DFT results

compound & space group & functional & result & experiment \\
\hline
SnBa$_{2}$S$_{3}$F$_{2}$ & Pnma, No. 62 & Boltzmann equation in r2SCAN & proportion of κ$_{L}$ due to wave-like phonon tunnelling at 300 K (Boltzmann equation, r2SCAN) 7.02 %; lattice thermal conductivity anisotropy κ$_{max}$/κ$_{min}$ at 300 K (r2SCAN) 1.52; lowest directional κ$_{L}$ at 300 K (r2SCAN) 1.98 W/(m K); r2SCAN average phonon linewidth-to-frequency ratio at 300 K 2.1 %; orientation-averaged phonon thermal conductivity at 300 K from r²SCAN Boltzmann transport calculations 2.46 W/(m K) & - \\
Mg2GaAsN4 & Pmn21 & Boltzmann equation in r2SCAN & proportion of κ$_{L}$ due to wave-like phonon tunnelling at 300 K (Boltzmann equation, r2SCAN) 0.38 %; κ$_{ph}$ anisotropy ratio (max/min, 300 K, r2SCAN-BTE) 1.46; smallest eigenvalue of the κ$_{L}$ tensor at 300 K (r2SCAN-BTE) 45.71 W/(m K); r2SCAN BTE mode-averaged phonon linewidth normalized by frequency at 300 K 0.52 %; mean phonon thermal conductivity at 300 K calculated with the r2SCAN functional 59.2 W/(m K) & - \\
CuGa2AsS2 & I-4m2 & Boltzmann equation in r2SCAN & proportion of κ$_{L}$ due to wave-like phonon tunnelling at 300 K (Boltzmann equation, r2SCAN) 1.10 %; κ$_{ph}$ anisotropy ratio (max/min, 300 K, r2SCAN-BTE) 1.54; smallest eigenvalue of the κ$_{L}$ tensor at 300 K (r2SCAN-BTE) 7.45 W/(m K); r2SCAN BTE mode-averaged phonon linewidth normalized by frequency at 300 K 1.75 %; mean phonon thermal conductivity at 300 K calculated with the r2SCAN functional 10.1 W/(m K) & - \\
hexagonal BaAl2O4 & P63 & Boltzmann equation in r2SCAN & proportion of κ$_{L}$ due to wave-like phonon tunnelling at 300 K (Boltzmann equation, r2SCAN) 66.18 %; lattice thermal conductivity anisotropy κ$_{max}$/κ$_{min}$ at 300 K (r2SCAN) 2.29; lowest directional κ$_{L}$ at 300 K (r2SCAN) 0.98 W/(m K); r2SCAN average phonon linewidth-to-frequency ratio at 300 K 5.5 %; orientation-averaged phonon thermal conductivity at 300 K from r²SCAN Boltzmann transport calculations 1.41 W/(m K) & - \\
Na2ZnSiO4 & Pc & Boltzmann equation in r2SCAN & proportion of κ$_{L}$ due to wave-like phonon tunnelling at 300 K (Boltzmann equation, r2SCAN) 6.73 %; κ$_{ph}$ anisotropy ratio (max/min, 300 K, r2SCAN-BTE) 1.61; smallest eigenvalue of the κ$_{L}$ tensor at 300 K (r2SCAN-BTE) 4.19 W/(m K); r2SCAN BTE mode-averaged phonon linewidth normalized by frequency at 300 K 2.54 %; orientation-averaged phonon thermal conductivity at 300 K from r²SCAN Boltzmann transport calculations 5.33 W/(m K) & - \\
HfAsSe & Immm, No. 71 & Boltzmann equation in r2SCAN & proportion of κ$_{L}$ due to wave-like phonon tunnelling at 300 K (Boltzmann equation, r2SCAN) 0.84 %; r2SCAN BTE mode-averaged phonon linewidth normalized by frequency at 300 K 0.46 % & - \\
Li$_{2}$SiSe$_{3}$ & Cmc2$_{1}$, No. 36 & Boltzmann equation in r2SCAN & proportion of κ$_{L}$ due to wave-like phonon tunnelling at 300 K (Boltzmann equation, r2SCAN) 3.28 %; κ$_{ph}$ anisotropy ratio (max/min, 300 K, r2SCAN-BTE) 1.48; smallest eigenvalue of the κ$_{L}$ tensor at 300 K (r2SCAN-BTE) 2.74 W/(m K); r2SCAN BTE mode-averaged phonon linewidth normalized by frequency at 300 K 2.16 %; orientation-averaged phonon thermal conductivity at 300 K from r²SCAN Boltzmann transport calculations 3.38 W/(m K) & - \\
MgB4 & Pnma & Boltzmann equation in r2SCAN & proportion of κ$_{L}$ due to wave-like phonon tunnelling at 300 K (Boltzmann equation, r2SCAN) 4.35 %; lattice thermal conductivity anisotropy κ$_{max}$/κ$_{min}$ at 300 K (r2SCAN) 1.68; lowest directional κ$_{L}$ at 300 K (r2SCAN) 10.03 W/(m K); r2SCAN average phonon linewidth-to-frequency ratio at 300 K 1.1 %; orientation-averaged phonon thermal conductivity at 300 K from r²SCAN Boltzmann transport calculations 12.98 W/(m K) & - \\
ZnTe & F-43m & Boltzmann equation in r2SCAN+rVV10 & proportion of κ$_{L}$ due to wave-like phonon tunnelling at 300 K (Boltzmann equation, r2SCAN) 0.72 %; κ$_{ph}$ anisotropy ratio (max/min, 300 K, r2SCAN-BTE) 1.00; smallest eigenvalue of the κ$_{L}$ tensor at 300 K (r2SCAN-BTE) 20.38 W/(m K); r2SCAN BTE mode-averaged phonon linewidth normalized by frequency at 300 K 1.07 %; orientation-averaged phonon thermal conductivity at 300 K from r²SCAN Boltzmann transport calculations 20.38 W/(m K) & thermal conductivity = 0.18 W/(cm K) (300 K, lattice part) \\
ZnMgTeSe & R3m, No. 160 & Boltzmann equation in r2SCAN+rVV10 & proportion of κ$_{L}$ due to wave-like phonon tunnelling at 300 K (Boltzmann equation, r2SCAN) 0.49 %; κ$_{ph}$ anisotropy ratio (max/min, 300 K, r2SCAN-BTE) 1.36; smallest eigenvalue of the κ$_{L}$ tensor at 300 K (r2SCAN-BTE) 11.01 W/(m K); r2SCAN BTE mode-averaged phonon linewidth normalized by frequency at 300 K 0.87 %; orientation-averaged phonon thermal conductivity at 300 K from r²SCAN Boltzmann transport calculations 13.66 W/(m K) & - \\
PbSb2Te4 & R-3m & Boltzmann equation in r2SCAN+rVV10 & proportion of κ$_{L}$ due to wave-like phonon tunnelling at 300 K (Boltzmann equation, r2SCAN) 18.53 %; κ$_{ph}$ anisotropy ratio (max/min, 300 K, r2SCAN-BTE) 2.35; smallest eigenvalue of the κ$_{L}$ tensor at 300 K (r2SCAN-BTE) 0.56 W/(m K); r2SCAN BTE mode-averaged phonon linewidth normalized by frequency at 300 K 3.90 %; orientation-averaged phonon thermal conductivity at 300 K from r²SCAN Boltzmann transport calculations 1.06 W/(m K) & - \\
GaS & R3m, No. 160 & Boltzmann equation in r2SCAN+D4 & proportion of κ$_{L}$ due to wave-like phonon tunnelling at 300 K (Boltzmann equation, r2SCAN) 0.12 %; r²SCAN+rVV10 κ$_{l}$,avg at T = 300 K 27.9 W/(m K); r2SCAN BTE mode-averaged phonon linewidth normalized by frequency at 300 K 0.47 %; smallest eigenvalue of the κ$_{L}$ tensor at 300 K (r2SCAN-BTE) 2.47 W/(m K); κ$_{ph}$ anisotropy ratio (max/min, 300 K, r2SCAN-BTE) 16.49 & GaS (P63/mmc): thermal conductivity = 10 W/(m K) (single crystal, in the basal plane, 295 K, steady-state heat flow) \\
GeSe$_{2}$ & Fdd2, No. 43 & Boltzmann equation in r2SCAN & proportion of κ$_{L}$ due to wave-like phonon tunnelling at 300 K (Boltzmann equation, r2SCAN) 33.39 %; κ$_{ph}$ anisotropy ratio (max/min, 300 K, r2SCAN-BTE) 2.27; smallest eigenvalue of the κ$_{L}$ tensor at 300 K (r2SCAN-BTE) 0.25 W/(m K); r2SCAN BTE mode-averaged phonon linewidth normalized by frequency at 300 K 4.62 %; orientation-averaged phonon thermal conductivity at 300 K from r²SCAN Boltzmann transport calculations 0.42 W/(m K) & - \\
LiYSiO4 & P21/c & Boltzmann equation in r2SCAN & proportion of κ$_{L}$ due to wave-like phonon tunnelling at 300 K (Boltzmann equation, r2SCAN) 6.13 %; κ$_{ph}$ anisotropy ratio (max/min, 300 K, r2SCAN-BTE) 1.48; lowest directional κ$_{L}$ at 300 K (r2SCAN) 5.47 W/(m K); r2SCAN BTE mode-averaged phonon linewidth normalized by frequency at 300 K 1.70 %; orientation-averaged phonon thermal conductivity at 300 K from r²SCAN Boltzmann transport calculations 6.83 W/(m K) & - \\
SnCdCu$_{2}$TeSe$_{3}$ & Cm, No. 8 & Boltzmann equation in r2SCAN & proportion of κ$_{L}$ due to wave-like phonon tunnelling at 300 K (Boltzmann equation, r2SCAN) 2.46 %; r2SCAN BTE mode-averaged phonon linewidth normalized by frequency at 300 K 3.80 % & - \\
Zn$_{2}$Ge$_{2}$AsP$_{3}$ & C2, No. 5 & Boltzmann equation in r2SCAN+rVV10 & proportion of κ$_{L}$ due to wave-like phonon tunnelling at 300 K (Boltzmann equation, r2SCAN) 0.29 %; κ$_{ph}$ anisotropy ratio (max/min, 300 K, r2SCAN-BTE) 1.19; smallest eigenvalue of the κ$_{L}$ tensor at 300 K (r2SCAN-BTE) 26.65 W/(m K); r2SCAN BTE mode-averaged phonon linewidth normalized by frequency at 300 K 0.67 %; orientation-averaged phonon thermal conductivity at 300 K from r²SCAN Boltzmann transport calculations 28.91 W/(m K); r²SCAN+rVV10 κ$_{l}$,avg at T = 300 K and grain size d = 50 nm 6.4 W/(m K) & - \\